First-principles data

Crystal & Space group & Case & Theory & Remark & Result & experimental value \\
\hline
CsRb2NbSe3Te & Cm & +1% uniaxial strain along [010] & MS0 & - & volume 41 Å³/atom & - \\
Ba2InO6P & Fm-3m & +0.75% biaxial strain in the (001) plane & DFT-r2SCAN & - & calculated band gap 1.1 eV & - \\
AuIn2 & Fm-3m & +1% biaxial strain in the (110) plane, other dimensions held & DFT-r2SCAN & - & lowest optical phonon at the zone centre (negative if imaginary) 108.3 cm⁻¹ & - \\
As2Ga5N6Sb3 & P3m1 & - & WC & - & calculated band gap 0.0 eV & - \\
InGaBP3 & P63mc & - & PET-MAD-S 1.6 (machine-learned potential) & - & energy of formation -0.1 eV/atom & - \\
YHfZr2N & P4/mmm & on the lattice of ScHfZr2N & HSEsol+SOC & - & density of states within about 0.2 eV of the Fermi level 0.738 states/eV per atom & - \\
Sc3NiIn2 & P4/mmm & - & DFT-PBEsol & - & bulk modulus 85 GPa & - \\
SrCu2Ga & C2/m & - & DFT-PBEsol & - & volume 20 Å³/atom & SrCu2Ga (R-3m): volume = 20.96 Å³/atom (diffraction) \\
CaMg2Sb2 & P-3m1 & at 2 GPa & PET-OMAD-S (machine-learned potential) & - & shear modulus (Hill average) 29.22 GPa; Young's modulus (Hill average) 73.04 GPa; elastic constant C11 91.40 GPa; elastic constant C12 35.36 GPa; elastic constant C13 28.69 GPa; elastic constant C33 73.81 GPa & - \\
CuGeHf & P-6m2 & - & DFT-r2SCAN & - & density of states within about 0.2 eV of the Fermi level 0.398 states/eV per atom; Drude plasma energy (mean over directions) 4.203 eV; Drude plasma energy (in the basal plane) 3.916 eV; Drude plasma energy (along c) 4.725 eV; resistivity times mean free path, ρλ (mean over directions) 14.73 10⁻¹⁶ Ω m²; resistivity times mean free path, ρλ (in the basal plane) 17.16 10⁻¹⁶ Ω m² & - \\
ordered Ta1.5Nb1.5Ir & Pmm2 & - & DFT-HSE06 & - & density of states within about 0.2 eV of the Fermi level 0.328 states/eV per atom & - \\
GeHgRb2Se4 & I-4 & - & r²SCAN+D3(BJ) & - & mean electron mass 0.33 m_e & - \\
antiperovskite InLa3O & - & at 0.5 GPa & DFT-PBEsol & - & volume 25 Å³/atom & - \\
HgPt3Al8 & Pm-3m & - & DFT (LDA) & - & volume 17 Å³/atom & - \\
CN5V2Zr4 & P3m1 & - & DFT-HSE06 & doubtful: it includes the strain energy of another functional's geometry & energy of formation -1.2 eV/atom & - \\
CoTa2 & I4/mcm & - & SevenNet-l3i5 (machine-learned potential) & - & volume 16 Å³/atom & volume = 15.49 Å³/atom (diffraction) \\
Zr3S4Se2 & Cm & - & r²SCAN+rVV10 & - & volume 24 Å³/atom & - \\
SnGeSSe & R3m & at 1 GPa & DFT-r2SCAN & - & volume 24 Å³/atom & - \\
MgS & P42/mnm & - & r²SCAN+D3(BJ) & - & volume 23 Å³/atom & MgS (Fm-3m): volume = 17.61 Å³/atom (diffraction) \\
GaSc3Zn2 & P4/mmm & - & DFT-PBEsol & without LO-TO splitting & top optical phonon 224 cm-1 & - \\
GeMgP2 & I-42d & +2% biaxial strain in the (100) plane, other dimensions held & mTASK & - & calculated smallest direct gap 2.866 eV & unstrained GeMgP2 (sphalerite, F-43m): band gap = 2.0 eV \\
AsTi & P63/mmc & at 5 GPa & DFT-HSE06 & - & density of states within about 0.2 eV of the Fermi level 0.296 states/eV per atom & - \\
AlAs3Ga4NP & Cm & - & DFT-r2SCAN & - & density 4.888 g/cm³; mean distance to the nearest neighbour 2.236 Å; lattice constant a 12.64 Å; lattice constant b 3.827 Å; lattice constant c 9.342 Å; β of the conventional cell 120.0 ° & - \\
Ti6PdSn & Pm-3 & - & HISS & - & volume 17 Å³/atom & - \\
GaSeZr & P4/nmm & - & DFT (LDA) & - & density of states within about 0.2 eV of the Fermi level 0.494 states/eV per atom & - \\
AlN3Zr4 & Pm-3m & - & DFT-PBEsol & - & volume 14 Å³/atom & - \\
At3CaNa & P63/mmc & - & PET-MAD-S 1.6 (machine-learned potential) & - & energy of formation -1.4 eV/atom & - \\
face-centered cubic Pd & - & -0.8% uniaxial strain along [111] & DFT-HSE06 & - & density of states within about 0.2 eV of the Fermi level 1.488 states/eV per atom; mean Fermi velocity 3.775 10⁵ m/s; energy relative to the unstrained cell 0.371 meV/atom; uniaxial stress, positive in tension -1.087 GPa & - \\
ordered RbBr0.2I0.8 & I4/mmm & - & PET-MAD-S 1.6 (machine-learned potential) & - & elastic constant C44 3.92 GPa; Poisson's ratio (Hill average) 0.243; longitudinal speed of sound in a polycrystal 2.366 km/s; transverse speed of sound in a polycrystal 1.379 km/s; elastic Debye temperature 124.5 K & - \\
AlMo2Nb & Ama2 & on the lattice of WMo2Al & rev-vdW-DF2 & - & density of states within about 0.2 eV of the Fermi level 0.679 states/eV per atom & - \\
Cd2HgS2Te & P3m1 & - & DFT-PBEsol & - & volume 28 Å³/atom & - \\
ClOTl3 & C2/m & - & rVV10 & - & shear modulus (Hill average) 8.39 GPa; Young's modulus (Hill average) 22.79 GPa; Poisson's ratio (Hill average) 0.358; longitudinal speed of sound in a polycrystal 2.119 km/s; transverse speed of sound in a polycrystal 0.996 km/s & - \\